DFT results

MgV4O20P4 in P-1
functional: r2SCAN+U
calculated band gap: 1.0 eV

AuSb2O6 in P42/mnm
functional: DFT-HSE06
calculated band gap: 0.1 eV

KSr3RhO6 in R-3c
functional: DFT-HSE06
calculated band gap: 1.5 eV

PaOBrCl in R3m
functional: r2SCAN+rVV10
calculated band gap: 0.0 eV

Pu2ScBa3O9 in P-3m1
functional: DFT-HSE06
calculated band gap: 1.4 eV

C12H12ClNO5 in P21
functional: DFT-HSE06
calculated band gap: 4.8 eV

Ag2ScYGe2 in P3m1
functional: DFT-HSE06
calculated band gap: 0.0 eV

UTl5S5 in C2/m
functional: DFT-HSE06
calculated band gap: 2.0 eV

Zr3LiNa3Se8 in R-3m
functional: DFT-HSE06
calculated band gap: 1.1 eV

AgLaBaTe3 in Cmcm
functional: DFT-HSE06
calculated band gap: 1.6 eV

PtFe2Ba3O9 in P-3m1
functional: r2SCAN+U
calculated band gap: 0.0 eV

ZnMgCsCl5 in C2/c
functional: DFT-HSE06
calculated band gap: 5.8 eV

boron thiophosphate (BPS4) in I222
functional: GW (G0W0@r2SCAN)
calculated band gap: 3.9 eV
observed: BPS4 (alloy, Ibam): band gap 3.3 eV (UV-vis-NIR spectroscopy)

U2Rb2S5 in Cmce
functional: DFT-HSE06
calculated band gap: 2.0 eV

LiNiF4 in P21/c
functional: DFT-HSE06
calculated band gap: 3.0 eV

Co2ZnSrF8 in P2/m
functional: DFT-HSE06
calculated band gap: 5.0 eV

Ba2AuGa5 in Cmcm
functional: DFT-r2SCAN
calculated band gap: 0.0 eV

PdAu2F6 in P-1
functional: r2SCAN+rVV10
calculated band gap: 0.5 eV

Sr2NiNbO6 in I4/m
functional: DFT-HSE06
calculated band gap: 0.8 eV

FrU(PO4)2 in P-3m1
functional: r2SCAN+U
calculated band gap: 2.6 eV

AcTeBr in Pnma
functional: DFT-HSE06
calculated band gap: 1.7 eV

C9H6O8Pb2 in P-1
functional: DFT-HSE06
calculated band gap: 4.1 eV

CuNdOSe in P4/nmm
functional: DFT-HSE06
remark: 4f levels left out
calculated band gap: 2.5 eV

dysprosium orthoniobate (DyNbO4) in C2/c
functional: DFT-HSE06
remark: 4f levels left out
calculated band gap: 5.2 eV
observed: band gap 4.93 eV (monoclinic fergusonite, powder, UV-vis diffuse reflectance)